## zincblende GaP [F4̄3m]
PBE+D3(BJ) results
theoretical VBM–CBM gap: 1.65 eV
expt.: band gap = 2.2 eV (surface-barrier photoresponse)

## strontiofluorite (SrF₂), under biaxial strain of -1.2% in the (110) plane
LDA results
theoretical VBM–CBM gap: 6.67 eV

## lead tin titanium oxide (Pb₂SnTiO₆) [P4/mmm]
PBE0 results
theoretical VBM–CBM gap: 3.77 eV

## B6N5As [Cm], at 12 GPa
HSE06@PBE results
theoretical VBM–CBM gap: 1.25 eV

## barium aluminum tantalum oxide (Ba₂AlTaO₆) [P4/mmm], under biaxial strain of -1% in the (001) plane
HSE06@PBE results
theoretical VBM–CBM gap: 2.77 eV

## tetragonal ZrO₂, under biaxial strain of +2% in the (001) plane
HSE06@PBE results
theoretical VBM–CBM gap: 5.65 eV
expt.: unstrained ZrO2 (tetragonal, P42/nmc): band gap = 5.8 eV

## Pd₃TeO₆ [R3], keeping the Co₃TeO₆ lattice
r²SCAN results
theoretical VBM–CBM gap: 0.00 eV

## SeI₂ [P4₂/mnm]
HSE06@PBE results
theoretical VBM–CBM gap: 1.62 eV

## 2H-PbI₂, under biaxial strain of +1.5% in the (0001) plane
PBE0 results
theoretical VBM–CBM gap: 3.52 eV
expt.: unstrained PbI2 (P-3m1): band gap = 2.32 eV (298 K, direct)

## TaNbAsP [Imm2], -2.4% biaxial strain in the (100) plane
GGA-PBEsol results
theoretical VBM–CBM gap: 0.00 eV

## cerium yttrium cobalt silicide (CeYCo₄Si₄) [C2/m], under biaxial strain of -2% in the (001) plane
GGA-PBE results
theoretical VBM–CBM gap: 0.00 eV

## Ge₅Si [P3̄m1]
r²SCAN results
theoretical VBM–CBM gap: 0.56 eV